{"compound": "double perovskite Sr₂CoTeO₆", "method": "r2SCAN+U", "shear modulus G [GPa]": 57, "tensile modulus [GPa]": 151}
{"compound": "rhombohedral calcium nitride chloride", "space_group": "R3̄m", "method": "diffusion Monte Carlo on cohesion (with LDA's fixed nodes, against r2SCAN+rVV10)", "DMC correction to the cohesive energy [eV/atom]": -0.30}
{"compound": "triclinic CuNbO₃F", "space_group": "P1̄", "method": "r2SCAN+U", "volume [Å3/atom]": 12.5, "experiment": "volume = 12.44 Å³/atom (diffraction)"}
{"compound": "hexagonal CaCuSb (112̄4)", "space_group": "P6₃/mmc", "method": "r2SCAN+rVV10", "surface energy γ [J/m²]": 0.94}
{"compound": "hexagonal NbMnGe", "space_group": "P6̄2m", "method": "r2SCAN meta-GGA", "net magnetic moment μ [μB per atom]": 0.00}
{"compound": "tetragonal YPaO₄", "space_group": "I4₁/amd", "method": "r2SCAN meta-GGA", "volume [Å3/atom]": 12.9}
{"compound": "orthorhombic ZrTi₂Ni", "space_group": "Cmcm", "method": "r2SCAN meta-GGA", "net magnetic moment μ [μB per atom]": 0.00}
{"compound": "orthorhombic Ag₄Sb₂O₅", "space_group": "Pnna", "method": "r2SCAN meta-GGA", "shear modulus G [GPa]": 17, "tensile modulus [GPa]": 44}
{"compound": "orthorhombic Ti₃MoRh (0 0 1)", "space_group": "Cmcm", "method": "r2SCAN meta-GGA", "workfunction [eV]": 4.40}
{"compound": "Li5GaF8", "space_group": "Cmmm", "method": "HSE06 hybrid DFT", "theoretical smallest direct band-gap energy Eg,dir [eV]": 9.47}
{"compound": "orthorhombic Pd₂Au₃ (1 0 0)", "space_group": "Cmcm", "method": "r2SCAN meta-GGA", "surface energy γ [J/m²]": 1.33}
{"compound": "hexagonal EuZnSi", "space_group": "P6₃/mmc", "method": "r2SCAN meta-GGA", "net magnetic moment μ [μB per atom]": 2.34}